DFT (PBE) run on A-type yttrium sesquioxide(112̄0) surface, 7.3 Å slab finished: surface energy γ = 1.3 J m-2 [experimental value: Y2O3 (cubic, Ia-3): mean surface energy = 1.66 J/m² (surface enthalpy)]
HSE06@PBE run on HfZrO4 in P21 finished: computed lowest direct band-gap energy E_dir = 5.702 eV
r²SCAN+D3(BJ) run on InB₂N₃ in No. 156, substitutional Sn on the In site (Sn_{In}) (site 2 of 2), 1-in-8 replacement finished: energy of substitution = 0.7 eV
rev-vdW-DF2 run on orthorhombic GeS in Pnma, sheet, 1 layer finished: E_vac − E_VBM = 5.1 eV [experimental value: GeS (orthorhombic layered, Pnma): ionisation energy = 5.74 eV (XPS)]